Computed values

We ran HSEsol on an ultrathin sheet of Al$_6$Se$_5$S (biaxially strained in plane by +1%) and found that its E$_{vac}$ − E$_{VBM}$ is 6.48 eV.

We ran PBEsol on PbSrTi$_2$O$_6$ [P4mm, #99] and found that its directionally averaged hole effective mass (harmonic mean) is 1.493 m_e.

When BaSr$_2$Sn$_3$O$_9$ [P4/mmm, #123] (+3% equibiaxial strain in (001)) is calculated with PBE (remark: doubtful), the directionally averaged hole effective mass (harmonic mean) is 1.103 m_e.

We ran PBEsol on w-BN (+0.5% equibiaxial strain in (10$\bar{1}$0)) and found that its calculated bandgap is 4.93 eV. In experiments on unstrained BN (hexagonal, P63/mmc), the band gap is 5.9 eV (direct).

When Ga$_5$P$_3$As$_2$ [R3m, #160] (-2.25% equibiaxial strain in (0001)) is calculated with WC, the calculated bandgap is 0.79 eV. Experimentally, unstrained GaAs0.4P0.6 (alloy, F-43m) has a band gap of 2.1 eV (300 K).

When zinc-blende BeSe [F$\bar{4}$3m, #216] (-3.6% [111] uniaxial strain, lateral dimensions fixed) is calculated with PBEsol, the average nearest-neighbor distance ⟨d$_{NN}$⟩ is 2.171 Å, the minimum first-shell coordination distance d$_{min}$ of Se is 2.171 Å and the maximum first-shell bond length around selenium is 2.203 Å.

We ran rev-vdW-DF2 on W$_2$Sn$_3$S$_5$Se$_5$ [P3m1, #156] and found that its cell volume per atom is 22.5 Å³/atom.

When Nb$_2$Re$_2$Se$_7$Te [Pm, #6] (-1.5% equibiaxial strain in (001)) is calculated with optB88-vdW, the electronic density of states near the Fermi level (within about 0.4 eV) is 0.517 states/eV per atom.

When TiRh [P$\bar{6}$m2, #187] is calculated with PBEsol, the cell volume per atom is 14.7 Å³/atom. Experimentally, TiRh (P4/mmm) has a volume of 14.95 Å³/atom (diffraction).

When La$_4$N$_3$F$_3$ [P2/m, #10] is calculated with PBE, the cell volume per atom is 18.1 Å³/atom.

We ran r²SCAN on orthorhombic Zn₃SSeTe [Imm2] and found that its directionally averaged hole effective mass (harmonic mean) is 0.290 m_e.

We ran PBEsol on a sheet of Zn2PCl and found that its average nearest-neighbor distance ⟨d$_{NN}$⟩ is 2.322 Å, its thickness t measured between outermost atomic centres is 3.425 Å, its lattice parameter a is 3.925 Å and its average distance from the Cl site to its 3 nearest neighbors is 2.526 Å.

We ran LDA on MgBeO$_2$ [P3m1, #156] (+1.5% [1$\bar{1}$00] uniaxial strain, lateral dimensions fixed) and found that its E$_{strain}$ is 1.417 meV/atom and its uniaxial stress σ (positive in tension) is 3.238 GPa.

We ran GW (G₀W₀@PBEsol) on K2TaNbO6 [Fm-3m] and found that its calculated direct band gap is 2.744 eV.

When TiMoGe [R3m, #160] is calculated with r²SCAN, the electronic density of states near the Fermi level (within about 0.2 eV) is 0.851 states/eV per atom and the mean Fermi velocity ⟨v$_F$⟩ is 3.495 10⁵ m/s.

We ran PBE+D3 on In$_2$GaSb$_3$ [P3m1, #156] and found that its Voigt–Reuss–Hill shear modulus is 22.27 GPa, its aggregate Young's modulus Y (VRH) is 56.88 GPa, its stiffness matrix element C11 is 75.70 GPa, its stiffness matrix element C12 is 27.36 GPa, its stiffness matrix element C13 is 23.74 GPa and its stiffness matrix element C33 is 82.12 GPa.

When TaZrSe$_2$ [P$\bar{6}$m2, #187] is calculated with rev-vdW-DF2, the electronic density of states near the Fermi level (within about 0.2 eV) is 0.975 states/eV per atom and the mean Fermi velocity ⟨v$_F$⟩ is 2.564 10⁵ m/s.

When AlNbO$_4$ [P2$_1$, #4] is calculated with SevenNet-l3i5 (machine-learned potential), the ΔH$_f$ is -2.62 eV atom⁻¹.

When K2Na6Ni5O10 [Cm] is calculated with PBE+U, the ΔH$_f$ is -1.32 eV atom⁻¹.

We ran PET-MAD-S 1.6 (machine-learned potential) on In3PSb2 [I-4m2] and found that its cell volume per atom is 31.6 Å³/atom.

When Ta2Nb2CN3 [P4/mmm] (at 2 GPa) is calculated with PBEsol, the calculated bandgap is 0.00 eV.

When FePd$_2$PtNi$_4$ [P4mm, #99] is calculated with MACE-MPA-0 (machine-learned potential), the Voigt–Reuss–Hill shear modulus is 81.20 GPa, the aggregate Young's modulus Y (VRH) is 214.4 GPa, the stiffness matrix element C11 is 269.7 GPa, the stiffness matrix element C12 is 162.9 GPa, the stiffness matrix element C13 is 166.0 GPa and the stiffness matrix element C33 is 260.2 GPa.

We ran PBE on In$_2$GaNAs$_2$ [P3m1, #156] and found that its ΔH$_f$ is -0.04 eV atom⁻¹.

We ran PBE+D3(BJ) on Ag$_2$Hg [P6/mmm, #191] (lattice fixed to that of Ag$_2$Bi) (remark: without LO-TO splitting) and found that its highest Γ-point phonon frequency is 123 1/cm.